Benchmark for C6H12BNO6 (C2221)

### Volume
| source | value | notes |
|---|---|---|
| r²SCAN+rVV10 | 8.64 Å³/atom | calculated |
| lab | 9.17 Å³/atom | 293 K, diffraction |